Calculated properties

Compound; Symmetry; System; Method; Remark; Result; measured
HfSSe; P2/m, No. 10; under biaxial strain of -3% in the (100) plane; MACE-MPA-0+D3(BJ) (machine-learned potential); -; softest optical mode frequency at q = 0 (negative if unstable) 55.59 cm-1; -
beta-PbO; Pbcm; +6.75% shear strain between [001] and [100]; PBE+D3(BJ); -; "⟨dNN⟩ 2.263 angstrom; smallest first-neighbour distance of lead 2.263 angstrom; distance from Pb to its farthest first-shell neighbor 2.516 angstrom"; -
ReO3-type MoO₃; Pm3̄m, No. 221; -; r²SCAN; -; calculated Eg (direct) 1.300 eV; MoO3 (orthorhombic alpha-MoO3, Pnma): smallest direct gap = 3.2 eV (nanostructure, diffuse reflectance spectroscopy)
Mg₁₄ZnAl; Amm2, No. 38; -; GGA-PBE; -; electronic DOS in a window of about ±0.4 eV centered on the Fermi energy 0.375 states/eV per atom; -
Hg₂MoO₄; I4/mmm, No. 139; -; PW91; doubtful: it includes the strain energy of another functional's geometry; formation energy from the elements -1.04 eV atom⁻¹; -
wurtzite AlN; P63mc; +1.2% uniaxial strain along [11-20]; mBJ; -; calculated Eg (direct) 5.123 eV; unstrained AlN (adamantine, P63mc): band gap = 6.2 eV (300 K)
In₂AsSb; Pmn2₁, No. 31; -; PET-OMat-S (machine-learned potential); -; energy relative to the P3m1 ordering -6.950 meV per atom; -
V₂SSe₂; P3̄m1, No. 164; at p = 1 GPa; PBE+D3(BJ); -; volume per atom 21.3 A^3/atom; -
Pb3Sb; Pm; -; GGA-PBEsol; -; volume per atom 29.5 A^3/atom; -
CrPb; P6₃/mmc, No. 194; fixed CrSb cell; GGA-PBE; -; highest spin magnetic moment among all atomic sites 2.790 μ_B; -
CuBiTe₂; P4̄m2, No. 115; -; LDA; -; calculated E_gap 0.00 eV; -
MnFePd₃Ni₃; P4̄m2, No. 115; -; r2SCAN+rVV10; -; total magnetic moment per atom 1.28 Bohr magnetons per atom; -
MoSeTe; R3m, No. 160; -; PBE+D3(BJ); -; volume per atom 21.8 A^3/atom; -
SnO₂; P3₂21, No. 154; fixed TiO₂ cell; MACE-MPA-0 (machine-learned potential); -; "elastic stiffness coefficient c44 5.47 GPa; Poisson's ratio (Voigt–Reuss–Hill average) 0.221; speed of sound (longitudinal, polycrystalline) 1.688 km s⁻¹; aggregate shear-wave velocity VS 1.010 km s⁻¹; Debye temperature from elastic constants 123.2 K"; "unstrained SnO2 (P42/mnm): Poisson's ratio = 0.29 (single crystal, Voigt-Reuss-Hill average of ultrasonic elastic constants), Debye temperature = 570 K; unstrained SnO2 (rutile, P42/mnm): longitudinal speed of sound = 7.02 km/s, transverse speed of sound = 3.75 km/s (polycrystal)"
CaB₂VO₆; P1̄, No. 2; -; PBE+U; -; formation energy from the elements -2.92 eV atom⁻¹; -
wurtzite MgTe; P6₃mc, No. 186; under biaxial strain of +1% in the (0001) plane; GGA-PBEsol; -; conduction-band effective mass 0.16 m_0; -
3C-SiC; -; -; PET-OMat-S (machine-learned potential); -; "estimated Vickers hardness (empirical correlation) 28.00 GPa; speed of sound (longitudinal, polycrystalline) 12.00 km s⁻¹; aggregate shear-wave velocity VS 7.639 km s⁻¹; Debye temperature from elastic constants 1143 K"; "Vickers hardness = 34 GPa, longitudinal speed of sound = 11.2 km/s (cubic), Debye temperature = 1200 K (3C); SiC (phase not stated): transverse speed of sound = 7.27 km/s (approximate)"
K2Pb2CS; P3m1; -; SevenNet-l3i5 (machine-learned potential); -; volume per atom 28.2 A^3/atom; -
In4PAsSb2; P3m1; -; GGA-PBEsol; doubtful; "G_VRH 16.92 GPa; isotropic Young's modulus in the Voigt–Reuss–Hill (VRH) scheme 45.57 GPa; elastic stiffness coefficient c11 69.77 GPa; elastic stiffness coefficient c12 48.16 GPa; elastic stiffness coefficient c13 27.77 GPa; elastic stiffness coefficient c33 97.74 GPa"; -
Sn₅C₃; P4̄3m, No. 215; -; r²SCAN; -; volume per atom 20.3 A^3/atom; -
BaMgBiCl; P4/nmm, No. 129; -; GGA-PBEsol; -; formation energy from the elements -1.10 eV atom⁻¹; -
TaNbC₂; P6̄m2, No. 187; uniaxially strained by +3% along [112̄0]; GGA-PBEsol; -; calculated E_gap 0.00 eV; -
Ag₅PS₄Cl₂; Amm2, No. 38; uniaxially strained by +1% along [001]; r²SCAN; -; harmonic average of the effective mass of holes over crystal directions 1.313 m_0; -
MgCu2-type BaPd₂; -; under biaxial strain of +0.8% in the (001) plane; GGA-PBEsol; -; "ΔE vs. the undeformed cell 0.657 meV per atom; mean in-plane stress (negative in compression) 0.759 GPa"; -
Ba₂ZrTiO₆; P4/mmm, No. 123; under biaxial strain of -2.4% in the (100) plane; PET-OMat-S (machine-learned potential); -; "ΔE vs. the undeformed cell 17.04 meV per atom; mean in-plane stress (negative in compression) -8.383 GPa"; -
LuF₃; P3̄m1, No. 164; -; GGA-PBE; without LO-TO splitting; highest phonon wavenumber at q = 0 (without LO–TO splitting) 440 cm-1; LuF3 (Pnma): highest zone-centre phonon = 528 cm⁻¹ (295 K, polarized Raman)
wurtzite InN; P63mc; at 3 GPa; PET-OMat-S (machine-learned potential); -; elastic stiffness coefficient c44 53.08 GPa; InN (P63mc): C44 = 55 GPa (film, grazing-incidence inelastic x-ray scattering)
Al₂Ga₂P₃As; Pm, No. 6; uniaxially strained by -1.6% along [100]; HSE06@PBE; -; calculated Eg (direct) 2.087 eV; -
SnGeSi₄N₈; R3m, No. 160; -; GFN1-xTB (tight binding); -; calculated E_gap 2.85 eV; -
CuAlTe₂; P3m1, No. 156; under biaxial strain of -3% in the (0001) plane; AM05; -; volume per atom 26.1 A^3/atom; -
Ta₂Nb₂MoC₅; R3̄m, No. 166; -; GGA-PBE; -; volume per atom 11.1 A^3/atom; -
AuIn2; P-3m1; -; r²SCAN; -; "electronic DOS in a window of about ±0.2 eV centered on the Fermi energy 0.364 states/eV per atom; ⟨vF⟩ 11.55 10⁵ m/s; G_VRH 10.48 GPa; isotropic Young's modulus in the Voigt–Reuss–Hill (VRH) scheme 29.24 GPa; elastic stiffness coefficient c11 50.05 GPa; elastic stiffness coefficient c12 35.43 GPa"; -